- Ga<sub>3</sub>Al<sub>2</sub>Sb<sub>5</sub> (R3m, #160), ε_[1-100] = +1.5%, uniaxial: LDA volume 28.3 Å³ per atom
- fluorite-type PtSn<sub>2</sub> (Fm-3m, #225): LDA volume 21.8 Å³ per atom; vs experiment: volume 22.25 Å³/atom (diffraction)
- Sm<sub>3</sub>NiHg<sub>10</sub> (Pmmm, #47): PBE lattice constant a 3.625 Å, lattice constant b 4.926 Å, lattice constant c 19.00 Å
- Ta<sub>5</sub>NbV<sub>2</sub>C<sub>8</sub> (P2/m, #10): PBEsol calculated band gap 0.00 eV